Simulation summary

crystal, symmetry, case, method, remark, result, measured
AlBi₂Se₄, R3̄m, with the lattice vectors of InBi₂Se₄, rVV10, -, C33 28.70 GPa; C44 13.87 GPa; Poisson's ratio νH in the Hill approximation 0.275, -
Hf₂TaS₂Se₄, Cm, -, r2SCAN+D3(BJ), -, electronic density of states near the Fermi level (within about 0.2 eV) 0.304 states/eV per atom, -
PbSi₈C, R3m, -, r2SCAN meta-GGA, -, volume per atom 19.7 A^3/atom, -
MgTe, F4̄3m, pressure: 1.5 GPa, HSE06 hybrid DFT, -, calculated bandgap 3.44 eV, MgTe (F-43m) at ambient pressure: band gap = 3.67 eV (2 K)
C₆H₁₃ClN₂, Cmc2₁, pressure: 3 GPa, MACE-MPA-0+D3(BJ) (machine-learned potential), doubtful: it relaxed to a cell whose proportions differ from the given one's by over 8%; without LO-TO splitting, ω_max(Γ) 3096 cm-1, -
Co₄PdNi, Amm2, -, r2SCAN meta-GGA, -, E_form 0.04 eV atom⁻¹, -
MgCd₃Ga₅, Fmm2, -, r2SCAN meta-GGA, -, calculated bandgap 0.00 eV, -
paramontroseite VO2, Pnma, -2.4% biaxial strain in the (010) plane, vdW-DF-C09, -, electronic density of states near the Fermi level (within about 0.4 eV) 0.514 states/eV per atom; electron spin polarization in an energy window around EF 86.21 %; largest atomic spin magnetic moment 0.985 Bohr magnetons, -
CH2ClI, Pna21, at 2 GPa, PET-MAD-S 1.6+D3(BJ) (machine-learned potential), -, lowest optical phonon frequency at Γ (imaginary shown as negative) 16.56 cm-1, -
ScMn₂Ga₄, I4/mmm, -, HSE06 hybrid DFT, doubtful, E_form -0.30 eV atom⁻¹, -
Ir2Pt7, P-31m, -, SevenNet-0 (machine-learned potential), without LO-TO splitting, ω_max(Γ) 141 cm-1, -
LuPt₅As, P4/mmm, -, r2SCAN meta-GGA, -, volume per atom 16.8 A^3/atom, -
NiGeO₃, R3̄, -, HSE06 hybrid DFT, doubtful: two programs disagree under PBEsol, calculated bandgap 4.81 eV, -
VRuCoAl, P4mm, with the lattice vectors of VRuCoGa, r2SCAN meta-GGA, -, electronic density of states near the Fermi level (within about 0.2 eV) 0.480 states/eV per atom; mean Fermi velocity ⟨vF⟩ 2.022 10⁵ m/s; electron spin polarization in an energy window around EF 83.98 %; G_VRH 119.4 GPa; Hill-averaged Young's modulus 300.5 GPa; C11 359.9 GPa, -
Ba2RuFeO6, Fm-3m, -1.5% uniaxial strain along [111], rev-vdW-DF2+U+SOC, -, net magnetic moment μ 0.72 Bohr magnetons per atom, -
CaSnS₂, Imma, -, mBEEF, doubtful: the gap is so narrow that the bands may be inverted, hole conductivity effective mass (directional harmonic mean) 0.035 m_0, -
Sc₄Co₂NiZn, R3̄m, +3% uniaxial deformation along [11̄00], r2SCAN meta-GGA, -, lattice parameter along the a axis 4.565 Å; unit-cell edge length c 21.81 Å; ρ 5.447 g/cm^3; mean NN distance 2.677 Å; distance from nickel to the closest atom in its first coordination shell 2.662 Å; d_max from Ni to its first coordination shell 2.794 Å, -
ordered In₀.₁₂₅Ga₀.₃₇₅Al₀.₅Se, P3m1, -, r2SCAN+D3(BJ), -, electron effective mass 0.67 m_0, -
Sr₂WTiO₆, C2/m, -0.8% uniaxial deformation along [100], DFT (PBEsol), -, d_max from O to its first coordination shell 1.971 Å; strain averaged over the two transverse directions 0.242 %, -
ordered Hf₂Sc₀.₅Ga₀.₅N, P6̄m2, "under uniaxial strain of +2% in the [11̄00] direction, other dimensions fixed", MGGAC, -, electronic density of states near the Fermi level (within about 0.2 eV) 0.425 states/eV per atom, -
Ba₃SSe₂, Immm, -, PET-OMAD-S (machine-learned potential), -, B0 40 GPa, -
ordered Ta₀.₅Nb₀.₅Ti₂Mo, P4̄m2, -, DFT (PBEsol), -, electronic density of states near the Fermi level (within about 0.2 eV) 1.789 states/eV per atom, -
SrCuZnGe2, I-4m2, -, optB88-vdW, -, electronic density of states near the Fermi level (within about 0.2 eV) 0.243 states/eV per atom, -
ZrMnZn₃Hg, R3m, +1.6% uniaxial deformation along [0001], r2SCAN meta-GGA, -, net magnetic moment μ 0.34 Bohr magnetons per atom, -